Calculated properties

Mn3Co3Ni2N2 (Pmmm, No. 47); PET-OMat-S (machine-learned potential); ΔE_f: -0.12 eV atom⁻¹
Hf2WTi2C5 (R3m, No. 160), +0.75% uniaxial strain along [1-100]; DFT (PBE); near-Fermi-level density of states (DOS, window half-width ≈ 0.2 eV): 0.231 states/eV per atom; E_strained − E_unstrained: 0.895 meV per atom; longitudinal stress in uniaxial tension (+) or compression (−): 3.469 GPa
Tl6SiGeF14 (Cmmm, No. 65); DFT (PBEsol) (remark: doubtful); harmonic mean of the directional hole effective masses: 1.167 m0
VTaCSi (R3m, No. 160), -2% uniaxial strain along [0001]; DFT (PBE); near-Fermi-level density of states (DOS, window half-width ≈ 0.2 eV): 0.859 states/eV per atom; average electron speed at the Fermi level: 3.612 10⁵ m/s; E_strained − E_unstrained: 2.356 meV per atom; longitudinal stress in uniaxial tension (+) or compression (−): -3.087 GPa
NbTiCSi (P4/mmm, No. 123), at 3 GPa; WC; near-Fermi-level density of states (DOS, window half-width ≈ 0.2 eV): 0.441 states/eV per atom; average electron speed at the Fermi level: 4.866 10⁵ m/s
ScGa2AlN4 (P3m1, No. 156), at 4 GPa; PET-OMAD-S (machine-learned potential); volume: 11.6 Å³/atom
matlockite-type BaFCl (P4/nmm); DFT (PBE); volume: 24.3 Å³/atom; vs experiment: volume 23.56 Å³/atom (diffraction)
PbTiO2Te (P4/mmm, No. 123); hybrid DFT (HSE06); computed band-gap energy: 0.00 eV
B2 HfCo (Pm-3m, No. 221); DFT (PBE) (remark: not the ground state; doubtful); near-Fermi-level density of states (DOS, window half-width ≈ 0.2 eV): 0.910 states/eV per atom; largest single-site spin moment (m_max): 0.806 Bohr magnetons
WMo3 (R-3m, No. 166); DFT (r2SCAN); a-axis length: 8.932 Å; lattice parameter c: 2.738 Å; crystal density: 12.42 g/cm3; mean distance to the closest neighbouring atom: 2.735 Å
MgCd2HgTe4 (Pm, No. 6), +3.38% shear strain between [010] and [100]; DFT (LDA); E_strained − E_unstrained: 1.893 meV per atom; shear stress: 0.544 GPa
FeAg (P4/mmm, No. 123), on the lattice of FePt; DFT (PBE) (remark: without LO-TO splitting); highest optical phonon frequency at Γ: 253 cm⁻¹